Q: What does DFT-HSE06 give for clinopyroxene ZnSiO3?
A: The theoretical direct band gap is 5.71 eV.

Q: What does DFT-HSE06 give for orthorhombic Ta2O5 (Cmmm, No. 65)?
A: The theoretical direct band gap is 4.27 eV.
When Ta2O5 (Amm2) is measured, the band gap is 4.0 eV (powder, diffuse reflectance).

Q: What does DFT-PBEsol give for orthorhombic Li2PtO2 (Immm, No. 71)?
A: The theoretical direct band gap is 1.91 eV.

Task: estimate the DFT-HSE06 result for hexagonal KMgP (P6_3/mmc, No. 194).
Answer: theoretical direct band gap 1.78 eV and crystallographic density Dx 1.90 g cm⁻³

Q: What does HSE06+D3 give for AgHg2Te2I (Imm2)?
A: The theoretical direct band gap is 0.66 eV, the crystallographic density Dx is 7.27 g cm⁻³ and the energy above the lowest-energy combination of other phases is 69 meV per atom.

Task: estimate the DFT-HSE06 result for LiCuCN2 (Pccm).
Answer: theoretical direct band gap 3.76 eV

Q: What does DFT-r2SCAN give for monoclinic LiCaGaN2 (P2_1/c, No. 14)?
A: The theoretical direct band gap is 2.80 eV.

Q: What does r2SCAN+rVV10 give for monoclinic UV2O8 (C2/m, No. 12)?
A: The theoretical direct band gap is 1.56 eV.

Q: What does DFT-HSE06 give for orthorhombic Li2GeI4 (Imma, No. 74)?
A: The theoretical direct band gap is 3.26 eV and the theoretical band gap in the presence of spin-orbit coupling is 2.78 eV.

Q: What does DFT-HSE06 give for orthorhombic RbAl(SO3)(OH)2 (Ama2, No. 40)?
A: The theoretical direct band gap is 6.50 eV.

Task: estimate the r2SCAN+rVV10 result for orthorhombic Rb2AuSb (Cmcm, No. 63).
Answer: theoretical direct band gap 1.36 eV

Task: estimate the DFT-HSE06 result for trigonal Ca4AsCl5 (P-3m1, No. 164).
Answer: theoretical direct band gap 3.10 eV

Q: What does DFT-HSE06 give for monoclinic Hg2Sb4O5Br4 (P2_1/c, No. 14)?
A: The theoretical direct band gap is 3.24 eV.

Q: What does HSE06+D3 give for hexagonal YCl3 (P6_3/mmc, No. 194)?
A: The theoretical direct band gap is 4.55 eV, the crystallographic density Dx is 2.63 g cm⁻³ and the energy above the lowest-energy combination of other phases is 111 meV per atom.
In the lab, YCl3 (monoclinic, C2/m) shows a density of 2.61 g/cm³ (298 K, X-ray density).

Task: estimate the HSE06+D3 result for orthorhombic SbF3 (Cmcm, No. 63).
Answer: theoretical direct band gap 4.99 eV, crystallographic density Dx 4.96 g cm⁻³ and energy above the lowest-energy combination of other phases 112 meV per atom
In experiments on SbF3 (Ama2), the density is 4.38 g/cm³.

Task: estimate the DFT-HSE06 result for monoclinic Rb2U2O7 (C2/m, No. 12).
Answer: theoretical direct band gap 3.50 eV